DFT results

| formula | space group | case | method | remark | result | expt. |
|---|---|---|---|---|---|---|
| ordered Sn0.25Ge0.75 | P-3m1 | (0001) in-plane biaxial strain of +4.5% | DFT (r2SCAN) | - | mean atomic volume 27.8 A^3/atom | - |
| Hg4S2SeTe | P1 | P1 order with 58% unlike pairs | PET-OMat-S (machine-learned potential) | - | S-wave velocity of the polycrystalline material 1.360 km/s; Debye temperature (elastic) 146.2 K | - |
| Co | Fm-3m | - | AM05 | doubtful | density of electronic states g(E) within roughly 0.4 eV on either side of the Fermi level 2.277 states/eV per atom | - |
| Ga3AlIn2N6 | P31m | - | HSE06@PBE | - | calculated minimum direct energy gap 2.396 eV | - |
| ordered In0.125Ga0.125Al0.75N | Pm | uniaxial strain ε = -2.4% along [010] | PET-MAD-S 1.6 (machine-learned potential) | - | mean atomic volume 11.0 A^3/atom | - |
| MoGa2 | P63/mmc | - | DFT (r2SCAN) | - | calculated bandgap 0.00 eV | - |
| GaCuCl4 | Cmmm | under 2 GPa | hybrid DFT (HSE06) | - | calculated bandgap 1.62 eV | - |
| Tl3AsS3 | R3m | shear strain of +2.25% between the [0001] and [11-20] directions | DFT (PBEsol) | without LO-TO splitting | maximum zone-center phonon frequency (no LO-TO splitting) 343 cm^-1 | unstrained Tl3AsS3 (R3m): highest zone-centre phonon 357 cm⁻¹ (powder, 77 K, infrared absorption) |
| rhombohedral Cr2S3 | R-3 | - | PW91 | - | maximum site-projected spin moment 2.497 Bohr magnetons | ordered moment 1.82 μB (β, for Cr, 4.2 K, Cr III site) |
| ordered InAs0.2Sb0.8 | P4/mmm | - | PET-OMAD-S (machine-learned potential) | - | lowest optical-branch frequency at the BZ center (negative for an imaginary mode) -26.03 cm^-1 | - |
| Ru7W3Ti3 | R3m | - | PET-OMat-S (machine-learned potential) | - | mean atomic volume 15.2 A^3/atom | - |
| TaSiC2 | P3m1 | - | DFT (r2SCAN) | - | crystal density 7.910 g/cm3; mean NN distance 1.968 Å; lattice parameter a 3.209 Å; lattice constant c 10.97 Å; mean distance between the tantalum site and the 4 closest atoms 2.069 Å | - |
| alpha-quartz GeO2 | P3221 | (0001) biaxial strain, ε∥ = +3%, ε⊥ = 0 | SevenNet-0 (machine-learned potential) | - | strain energy per atom 5.514 meV/atom; mean in-plane stress (negative in compression) 1.956 GPa | - |
| GeSiAs2O | Cc | - | DFT (PBEsol) | - | reciprocal of the direction-averaged inverse hole effective mass 0.505 m_0 | - |
| B3Sb2As | Imm2 | (001) biaxial strain, ε∥ = +1.5%, ε⊥ = 0 | DFT (LDA) | - | reciprocal of the direction-averaged inverse hole effective mass 0.226 m_0; strain energy per atom 6.287 meV/atom; mean in-plane stress (negative in compression) 4.071 GPa | - |
| MoTi3Si3Ge | Pm | (001) in-plane biaxial strain of +1% | DFT (PBEsol) | - | longest center-to-vertex distance in the Ti coordination polyhedron 2.969 Å; relative change in the (001) interplanar spacing -0.864 % | - |
| cubic BiRb3 | Fm-3m | uniaxial strain ε = -0.75% along [111] | PBE+D3 | - | strain energy per atom 0.202 meV/atom; uniaxial stress (tension positive) -0.164 GPa | - |
| WMoTe4 | P21/m | -1.2% biaxial strain in the (001) plane | rVV10 | - | density of electronic states g(E) within roughly 0.4 eV on either side of the Fermi level 0.308 states/eV per atom; mean in-plane stress (negative in compression) -1.621 GPa | - |
| CrWN2 | P-6m2 | -1% biaxial strain in the (0001) plane | DFT (PBE) | - | calculated bandgap 0.00 eV | - |
| WC-type VN | P-6m2 | - | DFT (PBE) | - | total density of states (TDOS) at EF 0.131 states/eV per atom | - |
| Cr2WNbN2 | P4/nmm | P4/nmm site ordering, fraction of unlike pairs = 50% | DFT (PBEsol) | - | density of electronic states g(E) within roughly 0.4 eV on either side of the Fermi level 0.454 states/eV per atom | - |
| ZnK4P2 | C2221 | (001) biaxial strain, ε∥ = +4.5%, ε⊥ = 0 | TPSS | - | effective mass of electrons 0.25 m_0 | - |
| RuSe2 | Pa-3 | - | hybrid DFT (HSE06) | - | calculated bandgap 1.16 eV | band gap 0.9 eV |
| GaB2N2Sb | P3m1 | - | DFT (LDA) | - | ΔEf -0.01 eV/atom | - |